compound & symmetry & system & method & remark & result & experiment \\
\hline
α-BeCl2 & Ibam & - & rVV10 & - & electron effective mass 0.63 electron masses & - \\
monoclinic O6Pb2SeTe & Pm, #6 & uniaxial [010] strain of -3%, laterally clamped & PBE & - & calculated smallest direct gap 2.678 eV & - \\
W2MoS6 & - & sheet, +1% biaxial strain in its plane & HSE06 & - & calculated band gap 2.3 eV & - \\
orthorhombic Ge4Mo3Si4V & Imm2, #44 & - & LDA & - & density of states within about 0.4 eV of the Fermi level 0.305 states/eV per atom & - \\
hexagonal ordered YIn0.5Ga0.5S3 & P-6m2, #187 & at 4.5 GPa & PBEsol & - & calculated smallest direct gap 0.524 eV & - \\
monoclinic IrNi2PdSi4 & Pm, #6 & - & LDA & - & formation energy -0.6 eV per atom & - \\
tetragonal BrCdI & P-4m2, #115 & - & PBE+D3(BJ) & - & bulk modulus 14 GPa & - \\
SSeV & - & isolated sheet, at the lattice parameters of MoSSe & PBEsol & - & mean distance to the nearest neighbour 2.380 Å; height between the outermost atoms 3.073 Å; mean distance from the V site to its 6 nearest neighbours 2.405 Å & - \\
BiGaGeTe4 & - & isolated sheet & rev-vdW-DF2 & doubtful & work function 4.7 eV & - \\
tetragonal Ge3Si2Zr & I-4m2, #119 & - & PBE & doubtful: it includes the strain energy of another functional's geometry & formation energy 0.3 eV per atom & - \\
cubic ordered Sr0.5Ca0.5Hf0.5Zr0.5O3 & F-43m, #216 & at 12 GPa & r2SCAN & - & lattice constant a 8.056 Å; density 6.268 g/cm³; mean distance to the nearest neighbour 2.175 Å; shortest distance from Hf to its first shell of neighbours 2.004 Å; longest distance from Hf to its first shell of neighbours 2.004 Å; change in volume -5.876 % & - \\
rhombohedral C2TaTi & R-3m, #166 & +5.4% shear, axes [11-20] and [0001] & LDA & - & density of states within about 0.2 eV of the Fermi level 0.297 states/eV per atom; mean Fermi velocity 6.662 10⁵ m/s & - \\
NiFe & R-3m & +1% biaxial strain in the (0001) plane & PBEsol & - & volume 11 Å³ per atom & unstrained NiFe (P4/mmm): volume = 11.49 Å³/atom (diffraction) \\
orthorhombic ordered SnZr0.5Ti0.5O3 & Amm2, #38 & - & PBEsol & - & calculated smallest direct gap 1.417 eV & - \\
t-hafnium(IV) oxide & - & - & optB88-vdW & - & calculated smallest direct gap 4.660 eV & HfO2 (phase not stated): smallest direct gap = 5.9 eV \\
hexagonal CrN2Zr & P-6m2, #187 & - & PBE & not the ground state & density of states within about 0.2 eV of the Fermi level 0.429 states/eV per atom; mean Fermi velocity 4.172 10⁵ m/s; spin polarisation near the Fermi level 20.99 %; largest spin moment on one atom 2.842 μB & - \\
hexagonal ordered W0.75Mo0.25S2 & P-6m2, #187 & +1% strain applied along the [1-100] axis & HSE06 & - & calculated band gap 1.4 eV & W0.75Mo0.25S2 (alloy, P63/mmc): optical gap = 1.9 eV (1 layer, reflectance contrast at room temperature) \\
hexagonal BiNa6P & P-6m2, #187 & - & PBE & - & volume 28 Å³ per atom & - \\
MgCdZn2O4 & Pm & - & LDA & - & shortest distance from Cd to its first shell of neighbours 2.134 Å; longest distance from Cd to its first shell of neighbours 2.185 Å & - \\
trigonal Sn3N4 (tritin tetranitride) & P31c, #159 & - & PET-OMAD-S (machine-learned potential) & - & volume 17 Å³ per atom & - \\
AsAlNSb & P3m1 & - & PBEsol & doubtful: it includes the strain energy of another functional's geometry & formation energy 0.4 eV per atom & - \\
rhombohedral BaHgO2 & R-3m, #166 & - & MACE-MPA-0 (machine-learned potential) & - & shear modulus (Hill average) 8.30 GPa; Young's modulus (Hill average) 23.61 GPa; elastic constant C11 62.03 GPa; elastic constant C12 32.09 GPa; elastic constant C13 43.91 GPa; elastic constant C33 127.2 GPa & - \\
orthorhombic IrPtW2 & Pmm2, #25 & +1% strain applied along the [010] axis & PBEsol & - & calculated band gap 0.0 eV & - \\
AgAl & R-3m & +0.8% uniaxial strain along [0001] & PBE & - & calculated band gap 0.0 eV & - \\
TaZr3Si2Ge2 & Pm & - & LAK & - & volume 18 Å³ per atom & - \\
orthorhombic BiCdClS2 & Pnma, #62 & under biaxial strain of -3% in the (100) plane, other dimensions fixed & PBE & - & electron effective mass 0.41 electron masses & - \\
trigonal Cd5MgS5Se & P31m, #157 & - & PBEsol & doubtful & mean electronic relative permittivity 5.961; long-wavelength refractive index (mean over directions) 2.441 & - \\
orthorhombic ordered In0.75Ga0.25Sb & Amm2, #38 & - & PET-OMat-S (machine-learned potential) & without LO-TO splitting & highest zone-center phonon 178 cm⁻¹ & - \\
GeSe (germanium(II) selenide) & - & isolated sheet, under an in-plane biaxial strain of -1.5% & PBEsol & - & mean distance to the nearest neighbour 2.511 Å; height between the outermost atoms 2.683 Å; shortest distance from Se to its first shell of neighbours 2.511 Å; longest distance from Se to its first shell of neighbours 2.664 Å & - \\
ScGaN2 & P3m1 & +4.5% biaxial strain in the (11-20) plane, other dimensions held & PBEsol & without LO-TO splitting & highest zone-center phonon 561 cm⁻¹ & - \\
hexagonal NbS4V & P-6m2, #187 & - & vdW-DF-cx & doubtful & magnetic moment 0.2 μB per atom & - \\
orthorhombic Ba2Bi2Pb & Cmc21, #36 & - & PBE0@PBE & doubtful: the step to a band edge, which was taken from another method's bands, may not hold here & calculated band gap 1.0 eV & - \\